[PBE0@PBE] Mo2S2SeTe [P3m1], -1% uniaxial strain along [0001]: calculated band gap = 1.45 eV
[MACE-MPA-0 (machine-learned potential)] Sr2HfSnO6 [P4/mcc]: highest zone-centre vibration of the computed cell = 765.5 cm⁻¹, energy relative to the I4/m order = 13.92 meV/atom
[PET-OMat-S (machine-learned potential)] Fe2W [P63/mmc]: volume = 12.2 Å³ per atom
[GFN1-xTB (tight binding)] rhodium: longitudinal speed of sound in a polycrystal = 5.034 km/s, transverse speed of sound in a polycrystal = 2.639 km/s, elastic Debye temperature = 362.4 K [expt.: longitudinal speed of sound 6190 m/s (fcc, 293 K), transverse speed of sound 3.64 km/s, Debye temperature 480 K (fcc)]
[PBEsol] AlGaInSb3 [P3m1], +2.4% uniaxial strain along [11-20]: lowest optical phonon at the zone centre (negative if imaginary) = 32.50 cm⁻¹
[PBE+D3] Ba3Cd3SiGe2 [R32], on the lattice of Ba3Al3SiGe2: density of states within about 0.2 eV of the Fermi level = 0.587 states/eV per atom
[PBE+D3(BJ)] SnGe4SiN8 [Pm]: mean electron mass = 0.26 electron masses
[PBEsol+U] anatase titanium dioxide, at 4 GPa: volume = 11.2 Å³ per atom [expt.: TiO2 (I41/amd) at ambient pressure: volume 11.37 Å³/atom (298 K, diffraction)]
[PBEsol] Ba2CuS3 [P-6]: energy of formation = -1.11 eV per atom
[LDA] WTa2 [Fmmm]: volume = 16.4 Å³ per atom
[PBEsol] SnCdCu2O4 [C2/m], +1.5% biaxial strain in the (001) plane: volume = 14.1 Å³ per atom
[LDA] SnSiO4 [Cmmm]: hole mass (harmonic mean over directions) = 1.254 m_e
[PBE+D3(BJ)] ZrHfSSe3 [P3m1], +1.5% biaxial strain in the (0001) plane, other dimensions held (remark: without LO-TO splitting): top optical phonon = 303 cm⁻¹
[PET-OMat-S+D3(BJ) (machine-learned potential)] ordered In0.5Ga0.5Se [R3m]: bulk modulus = 30 GPa
[PBEsol] strontium selenogallate [Cccm]: mean electron mass = 0.34 electron masses
[PBE] wurtzite cadmium sulfide, +1.6% biaxial strain in the (0001) plane, other dimensions held: mean distance to the nearest neighbour = 2.596 Å, shortest distance from Cd to its first shell of neighbours = 2.596 Å, longest distance from Cd to its first shell of neighbours = 2.597 Å